{"formula": "In2AlP2As", "sg": "Cm", "xc": "WC", "conduction-band effective mass [mₑ]": 0.07}
{"formula": "Cu2CaSiTe4", "sg": "I-42m", "xc": "DFT (LDA)", "ΔH_f [eV atom⁻¹]": -0.3}
{"formula": "LaPtSbO₆", "sg": "P312", "case": "(101̄0)-plane biaxial strain: -2.4%", "xc": "DFT-HSE06", "unit cell dimension c [Å]": 5.076, "density [g/cm^3]": 7.543, "⟨d_NN⟩ [Å]": 2.032, "min. Pt–1NN distance [Å]": 1.996, "longest Pt bond length in the first coordination shell [Å]": 2.008, "out-of-plane strain normal to (101̄0) [%]": 2.320}
{"formula": "cooperite (platinous sulfide)", "xc": "DFT-PBEsol", "cell volume per atom [Å³ per atom]": 18, "experimental value": "volume 18.36 Å³/atom (diffraction)"}
{"formula": "La₂CuSn₆", "sg": "Amm2", "xc": "PET-OMAD-S (machine-learned potential)", "cell volume per atom [Å³ per atom]": 26}
{"formula": "Co₅Pt₄Ni", "sg": "Pmmm", "xc": "MACE-MPA-0 (machine-learned potential)", "cell volume per atom [Å³ per atom]": 13}
{"formula": "Y₂CrMoCSi₂", "sg": "Cm", "xc": "r2SCAN+rVV10", "cell volume per atom [Å³ per atom]": 17}
{"formula": "Ti₃GeO", "sg": "Pm3̄m", "xc": "r2SCAN+rVV10", "cell volume per atom [Å³ per atom]": 14}
{"formula": "ZrS2O6", "sg": "P-3m1", "xc": "HSE06+D3(BJ)", "onset energy of strong light absorption (abs. coeff. 10/μm) [eV]": 5.843, "589 nm reflectivity [%]": 8.578, "refractive index n (λ = 589 nm)": 1.828, "extinction coefficient at 589 nm": 0.000, "refractive index n (λ = 193 nm)": 2.404, "extinction coefficient at 193 nm": 0.793}
{"formula": "magnesium monosulfide", "sg": "P6₃mc", "case": "initial structure: P63mc", "xc": "DFT-PBEsol", "theoretical direct gap E_g,dir [eV]": 3.323}
{"formula": "Hf₂STe₃", "sg": "P3̄m1", "xc": "SOGGA", "theoretical E_g [eV]": 0.0}
{"formula": "Y₂ZnSi", "sg": "P4/mmm", "xc": "DFT-r2SCAN", "lowest optical-branch frequency at the BZ center (negative for an imaginary mode) [1/cm]": 70.97}
{"formula": "Zr2Ta2C3", "sg": "C2/m", "xc": "DFT-r2SCAN", "ΔH_f [eV atom⁻¹]": -0.9}
{"formula": "hafnium zirconate", "sg": "I4₁/a", "case": "(001)-plane biaxial strain: -1%", "xc": "DFT-PBEsol", "theoretical direct gap E_g,dir [eV]": 4.286}
{"formula": "tetragonal potassium metaniobate", "xc": "r2SCANh", "theoretical E_g [eV]": 2.8}
{"formula": "KCuH₃", "sg": "I4/mmm", "xc": "DFT-PBEsol", "c11 [GPa]": 54.28, "c12 [GPa]": -5.94, "c13 [GPa]": 17.73, "c33 [GPa]": 37.63, "c44 [GPa]": 28.78}
{"formula": "xenon", "sg": "Fm3̄m", "case": "at p = 4.5 GPa", "xc": "optB86b-vdW", "theoretical E_g [eV]": 6.1, "experimental value": "Xe (solid) at ambient pressure: band gap 9.28 eV (Wannier exciton series limit, exciton absorption spectra)"}
{"formula": "Pb7S5Se2", "sg": "R-3m", "xc": "DFT-HSE06", "theoretical E_g [eV]": 0.8}
{"formula": "BaSr₃SeTe₃", "sg": "Amm2", "case": "+2% (010) biaxial strain, out-of-plane dimension fixed", "xc": "GLLB-SC", "remark": "doubtful", "conduction-band effective mass [mₑ]": 0.40}
{"formula": "Sr2YScAu4Zn4", "sg": "C2/m", "xc": "HISS", "cell volume per atom [Å³ per atom]": 23}
{"formula": "Pt₄Cd₃Al", "sg": "I4/mmm", "xc": "WC", "theoretical E_g [eV]": 0.0}
{"formula": "Sc₅PtAu₄", "sg": "P4/mmm", "xc": "SCAN+rVV10", "cell volume per atom [Å³ per atom]": 18}
{"formula": "Cs₄RbAuO₂Te", "sg": "P4/mmm", "case": "in the unit cell of Cs₄RbAuO₂Se", "xc": "DFT-PBEsol", "c33 [GPa]": 56.99, "c44 [GPa]": 6.10, "ν_VRH": 0.333, "polycrystalline longitudinal elastic wave velocity v_l [km s⁻¹]": 2.696, "speed of sound (shear waves, polycrystal) [km s⁻¹]": 1.351, "Debye temperature Θ_D from the average sound velocity [K]": 137.4}
{"formula": "Mn₂Al₂Si", "sg": "P3̄m1", "xc": "MACE-MPA-0 (machine-learned potential)", "bulk modulus [GPa]": 113}
{"formula": "C₆H₁₂N₂O₈", "sg": "P1̄", "case": "at p = 2 GPa", "xc": "HSE06+BSE", "E_B of the lowest-lying direct exciton [eV]": 3.312}
{"formula": "BaMoPO₆", "sg": "P3̄1c", "xc": "DFT-HSE06", "theoretical E_g [eV]": 2.3}
{"formula": "LiFeO2", "sg": "I41/amd", "case": "spins parallel", "xc": "DFT-PBEsol", "cell volume per atom [Å³ per atom]": 8}
{"formula": "Mg₂CdY₃Cu₃", "sg": "Amm2", "xc": "PET-OMAD-S (machine-learned potential)", "cell volume per atom [Å³ per atom]": 20}
{"formula": "La₂BiSbO₆", "sg": "R3", "case": "in the unit cell of Y₂BiSbO₆", "xc": "HSEsol", "theoretical direct gap E_g,dir [eV]": 3.893}
{"formula": "Zr2PtPd", "sg": "P21/m", "xc": "MACE-MPA-0 (machine-learned potential)", "lowest optical-branch frequency at the BZ center (negative for an imaginary mode) [1/cm]": 50.69}
{"formula": "Pd₅Sn", "sg": "C2/m", "xc": "WC", "near-Fermi-level density of states (DOS, window half-width ≈ 0.2 eV) [states/eV per atom]": 0.623}
{"formula": "Sb4TeSe3Cl4", "sg": "P3m1", "xc": "HSE06+D3", "theoretical E_g [eV]": 1.6}